Calculated properties

r2SCAN run on manganese rhodium cobalt germanide (MnRhCoGe) in F-43m, uniaxial strain ∥ [111]: -1% finished: cell volume per atom = 13 Å^3/atom
MACE-MPA-0 (machine-learned potential) run on GaMo4GeC2 in P-6m2 finished: elastic stiffness coefficient c44 = 78.58 GPa, VRH Poisson's ratio = 0.329, v_L (polycrystal) = 5.709 km s⁻¹, shear sound speed (polycrystalline) = 2.881 km s⁻¹, Θ_D (elastic) = 407.9 K
HSE06 run on tantalum aluminum germanide (TaAlGe) in I4mm finished: cell volume per atom = 16 Å^3/atom
PBEsol run on LiCa2AgCl6 in R3, -1% biaxial strain in the (0001) plane finished: average electron effective mass = 0.48 m0
SOGGA11-X run on Cu2ZnGeSe4 in Pmn21 finished: calculated E_g (direct) = 2.798 eV, median optical transition energy = 7.451 eV; vs measured: Cu2ZnGeSe4 (I-4): band gap 1.38 eV (powder, diffuse reflectance)
HSE06+D3(BJ) run on Ti3Se5Te in R3 finished: calculated E_g = 0.0 eV
PBEsol run on Pd8SbP2 in C2/m finished: heat of formation = -0.5 eV/atom
PBEsol run on Cr3HfC2N2 in C2/m finished: DOS within ~0.2 eV of E_F = 0.407 states/eV per atom
r2SCAN run on Cr-Au compound CrAu5 in C2/m finished: magnetization M = 0.0 μ_B/atom
r2SCAN run on CaCd5As4 in P-3m1, on the lattice of CaMg5As4 finished: average nearest-neighbor distance ⟨d_NN⟩ = 2.729 Å, average first-shell bond length around the Cd site = 2.763 Å
r2SCAN run on HfTa2C in Cmmm, +3% uniaxial strain along [100], other dimensions held finished: average nearest-neighbor distance ⟨d_NN⟩ = 2.223 Å, minimum distance from Ta to its nearest neighbors = 2.141 Å, distance from Ta to its farthest first-shell neighbor = 2.141 Å
LDA run on titanium tin platinum telluride (TiSnPtTe6) in Cm, -3.6% (010) biaxial strain finished: DOS within ~0.2 eV of E_F = 0.310 states/eV per atom